DFT results

Experimentally, SiO2 (P42/mnm) has an optical gap of 8.75 eV (single crystal, 290 K, optical absorption threshold). r2SCANh predicts that low cristobalite (SiO$_2$) has a calculated smallest direct gap of 7.132 eV.

hybrid DFT (HSE06) predicts that InGa$_2$AsSb$_2$ in No. 156 (under biaxial strain of -3.6% in the (0001) plane) has a N(E) within ~0.2 eV of E$_F$ of 0.039 states/eV per atom.